Formula  Symmetry  Case  measured  Method  Remark  Result
TlGaSiSe4  I222  -  -  r2SCAN+rVV10  -  bulk modulus B0 23 GPa
CsSc₇Ir₆Pt₂Al₃Te₂  #47  -  -  r2SCAN  -  bulk modulus B0 72 GPa
Ca₂Rh₂In  #71  Va_Ca⁰ center, Ca-rich  -  r2SCAN  -  formation enthalpy 3.10 eV
potassium dithorium phosphate (KTh₂(PO₄)₃)  #198  -  KTh2(PO4)3 (C2/c): volume = 13.34 Å³/atom (diffraction)  r2SCAN  -  V/N 18.2 Å³/atom
LiMg₂Hf₂TaN₆(301)  #70  -  -  r2SCAN  -  surface formation energy 1.28 J/m^2
In(OH)₂F(010)  #31  -  -  r2SCAN+rVV10  -  ionization energy (IE) calculated with a semilocal XC functional 7.39 eV; semilocal EA 3.66 eV
ilmenite-type calcium tin oxide  -  -  -  HSE06  -  net magnetic moment μ 0.00 μB per atom
Ni(BF4)F  P4/n  -  -  r2SCAN+U  -  E_f -2.72 eV per atom
Na₂ThI₄Cl₂  #136  -  -  r2SCAN+rVV10  -  E_f -1.69 eV per atom
HgHfO₃  #167  -  -  HSE06  -  E_f -2.22 eV per atom
KInS₂(100)  #140  against: water  -  r2SCAN+rVV10  -  ionization energy (IE) calculated with a semilocal XC functional 6.36 eV; semilocal EA 3.54 eV
Ag₈CdAl₆TcF₃₂  #2  -  -  r2SCAN  -  V/N 12.4 Å³/atom
Ca₂OS  #166  -  -  HSEsol  -  calculated minimum direct band gap 4.03 eV; crystal density 3.03 g/cm³; formation energy with respect to competing phases 149 meV/atom
PdAs₃  #204  -  -  r2SCAN  -  bulk modulus B0 97 GPa
Mo₇Si₁₆PO₄₈  #1  -  -  r2SCAN+U  -  crystal density 3.79 g/cm³; formation energy with respect to competing phases 126 meV/atom
MgHf(BO₃)₂  #148  -  -  r2SCAN  -  bulk modulus B0 151 GPa
BPH  #164  -  -  r2SCAN  -  E_f -0.27 eV per atom
WReCo₂P₂  #31  -  -  r2SCAN  -  V/N 11.8 Å³/atom
Na₂₃Nb₈O₃₂  #8  -  -  r2SCAN  -  V/N 12.4 Å³/atom
RbTlTi2O5  C2/m  (001) surface  -  r2SCAN  -  surface formation energy 0.14 J/m^2
LuCoSi(101)  #62  -  -  RPBE  on (101), next to Co and Lu  activation barrier Ea for dissociating gaseous N₂ on the surface, calculated with the RPBE functional 0.16 eV
CsNi3Sc12Ge3Te12  P-62m  -  -  r2SCAN  -  V/N 28.2 Å³/atom
Ra₂CdO₃(100)  #36  -  -  band alignment in G0W0 (on r2SCAN's bands)  -  IP (G0W0) 3.74 eV; electron affinity χ at the G_0W_0 level 1.18 eV
ScCoGe  #62  -  -  r2SCAN  -  maximum atomic magnetic moment μ_max 0.98 Bohr magnetons; Js 0.00 T; absolute spin polarisation at the Fermi level 0.00 %; ferromagnetic stabilization energy relative to the lowest competing magnetic order -38 meV per magnetic atom